Computed values

With G0W0 with spin-orbit coupling, we obtain for Cd₂TeS (P4̄m2) a calculated band gap Eg of 1.3 eV.
With r2SCAN+rVV10, we obtain for Nb₂NiSe₆ (C2/m) a calculated band gap Eg of 0.0 eV.
With HSE06 hybrid DFT, we obtain for LiGaGeO4 (P4122) a calculated band gap Eg of 4.8 eV.
Calculations on MoO₃·H₂O (P1) with HSE06 hybrid DFT yield a calculated band gap Eg of 3.5 eV.
With HSE06 hybrid DFT, we obtain for RaLa₄Si₃O₁₃ (P6₃) a calculated band gap Eg of 6.4 eV.
Calculations on Hg₃Se₂S (C2) with r2SCAN+rVV10 yield a calculated band gap Eg of 1.2 eV.
Calculations on CsLu(SeO3)I2 (P21/m) with HSE06 hybrid DFT yield a calculated band gap Eg of 5.0 eV.
With r2SCAN meta-GGA, we obtain for LaAgRu4O12 (C2/m) a calculated band gap Eg of 0.7 eV.
Calculations on YCuZnAs₂ (P3m1) with HSEsol yield a calculated band gap Eg of 0.4 eV.
With r2SCAN+U, we obtain for GaVO₄ (I4₁md) a calculated band gap Eg of 1.1 eV.
As measured, BiSiTe3 (R-3) has a band gap of 0.25 eV (infrared absorption edge). With HSE06 hybrid DFT, we obtain for BiSiTe₃ (R3̄) a calculated band gap Eg of 1.2 eV.
Calculations on Gd5Sc3O12 (P-1) with HSE06 hybrid DFT yield a calculated band gap Eg of 5.9 eV.
With r2SCAN meta-GGA, we obtain for Sr2Rh3Ir2B4 (F222) a calculated band gap Eg of 0.0 eV.
With DD-r2SCANH with spin-orbit coupling, we obtain for CuZn₂GaS₄ (I4̄) a calculated band gap Eg of 2.9 eV.
Calculations on MgZn4Se5 (P3m1) with HSE06 hybrid DFT yield a calculated band gap Eg of 2.5 eV.
Calculations on SnBi3As6 (R3m) with r2SCAN+rVV10 yield a calculated band gap Eg of 0.0 eV.